r2SCAN+rVV10 gives RaTaSe3 (space group P63/mmc) an a-axis plasma frequency of 1.34 eV, a plasma frequency ωp along b of 1.34 eV, a plasma frequency ωp along c of 3.00 eV and an ωp (maximum over directions) of 3.00 eV.

In the lab, RuSi (P213) shows a band gap of 0.31 eV (activated resistivity). DD-r2SCANH with spin-orbit coupling predicts that FeSi-type RuSi has a theoretical electronic band gap of 0.33 eV.

r2SCAN predicts that orthorhombic Au11Sr3 (space group #71) has a ρ_calc of 12.93 g cm⁻³, an E_hull (compound itself excluded from the hull) of 12 meV atom⁻¹, a cohesion energy of 3.63 eV atom⁻¹ and a N(EF) of 0.24 per eV per atom.

r2SCAN+rVV10 gives zinc blende CSi a magnetic moment per atom of 0.00 μ_B/atom.

r2SCAN, from the Fermi surface gives ScHf3N4 (space group Pm-3m) a mean plasma frequency of 8.02 eV.

r2SCAN predicts that tetragonal P2Sr3 (space group #122) has an atomic volume of 30.5 Å3/atom.

r2SCAN predicts that Zr23S32 (space group P1) has an atomic volume of 20.3 Å3/atom.

r2SCAN with the gap of HSE06, with independent particles predicts that orthorhombic O4VZn2 (space group #74) has a thin-film extinction coefficient (k) at λ = 248 nm of 0.81 and a film n at 248 nm of 2.56.

r2SCAN+DMFT at 600 K with J = 0.2 eV and a fixed double counting, paramagnetic, with an assumed rate for phonons gives Heusler Co2GeMn (j: 0.2, double counting: fixed, bands: r2scan, kelvin: 600) a DMFT-calculated dc resistivity in the PM phase at 600 K of 75 micro-ohm cm.

DD-r2SCANH with spin-orbit coupling predicts that rhombohedral Ca3MgTe4 (space group #166) has a bandgap difference (lowest direct − fundamental, DD-r2SCANH) of 0.99 eV.

G0W0 from r2SCAN predicts that orthorhombic AsBa3Ga3 (space group #44) (start: r²SCAN) has a G0W0 electron lifetime at 2 eV of 3.4 fs, a G0W0 electron inelastic mean free path at 2 eV of 1.2 nm, a G0W0 quasiparticle lifetime of holes 2 eV below the Fermi level of 3.6 fs, a G0W0 hole inelastic mean free path at 2 eV of 0.9 nm and a G0W0 electron inelastic mean free path at 5 eV of 0.6 nm.

r2SCAN gives Sm6NpO12 (space group R-3) a ρ_calc of 7.74 g cm⁻³ and an E_hull (compound itself excluded from the hull) of -94 meV atom⁻¹.

revTPSS predicts that tetragonal Mn2Pd3 (space group #139) has a magnetic moment per atom of 0.00 μ_B/atom.

Boltzmann equation in r2SCAN+U, with Mn's mass set to 72.6 predicts that monoclinic Mn3Ni2O8 (space group #12) (temperature: 300, mass of: Mn, mass: 72.6) (remark: without scattering by spins) has a r2SCAN+U Boltzmann-transport lattice thermal conductivity κ_lat at 300 K, averaged over x, y and z, with the mass of one element artificially changed of 28.12 W/(m·K), a largest eigenvalue of the κl tensor at 300 K (Peierls–Boltzmann equation, r2SCAN+U, mass of one species rescaled) of 34.30 W/(m·K), a lowest directional κL at 300 K (r2SCAN+U, phonon BTE, one element's mass altered) of 16.59 W/(m·K), a κL,max/κL,min at 300 K with the mass of one element modified (r²SCAN+U, BTE) of 2.07, an average κL without isotope scattering at 300 K (r2SCAN+U BTE, one element's mass changed) of 28.46 W/(m·K) and a lattice thermal conductivity along the a axis at 300 K from the Boltzmann transport equation using r²SCAN+U, with the mass of one element altered of 16.82 W/(m·K).

r2SCAN predicts that the cubic AgTe2(201) surface (space group #205) has an E_vac − EF of 4.99 eV.

HSE06 predicts that trigonal DyK3O6Sb2 (space group #164) (remark: 4f levels left out) has a theoretical direct band gap of 4.29 eV and a theoretical electronic band gap Eg with SOC included of 3.81 eV.

the Boltzmann equation for a metal (on r2SCAN's electron-phonon coupling, with PBEsol's spin-orbit correction) predicts that hexagonal In3Ir2Ti3 (space group #189) has a r2SCAN electron mean free path at 300 K, including any spin-orbit correction of 7.2 nm, an intrinsic (phonon-limited) resistivity ρ at 300 K of 61.76 micro-ohm cm, a 300 K resistivity of 8-nm-wide square nanowires from r2SCAN, corrected for spin-orbit interaction where applicable of 55.2 micro-ohm cm, a Drude relaxation time at 300 K (r2SCAN, with any spin-orbit correction) of 19.1 fs, a maximum-to-minimum directional resistivity ratio from r2SCAN with any spin-orbit coupling correction of 2.39 and an electrical resistivity due to phonon scattering at 300 K in the direction of highest conductivity (r²SCAN plus any spin-orbit coupling correction) of 37.78 micro-ohm cm.

HSE06 predicts that tetragonal Ba3OTe2 (space group #129) has a theoretical direct band gap of 2.50 eV.

When As4Mg (P41212) is measured, the formation enthalpy is -126 kJ/mol (298 K). r2SCAN gives tetragonal As4Mg (space group #92) a formation energy of -0.31 eV atom⁻¹.

PBEsol predicts that tetragonal Cd2CuInS4 (space group #121) has a blueshift of the highest-frequency Raman-active mode under 1% linear compression of 13.8 cm^-1.

As measured, MnMoO4 (C2/m) has a refractive index of 2.11 (mean index, strongly birefringent). r2SCAN+U with independent particles and r2SCAN+U's gap, at long wavelengths gives alpha-MnMoO4 (gap: own, wavelength: 589, thickness: 30) a zero-frequency IPA refractive index n(0) of 2.15 and a long-wavelength birefringence in the independent-particle approximation of 0.037.

strained cells' stresses (r2SCAN+rVV10) predicts that monoclinic Ag2Ga2S3Te (space group #5) has a longitudinal modulus used as AMSET input of 81 GPa.

r2SCAN+rVV10 gives trigonal F6Mg2Sn (space group #162) a ρ_calc of 3.89 g cm⁻³, an E_hull (compound itself excluded from the hull) of 66 meV atom⁻¹ and a cohesion energy of 4.70 eV atom⁻¹.

HSE06 gives tetragonal Br2F4GeRb2 (space group #139) a theoretical direct band gap of 5.16 eV.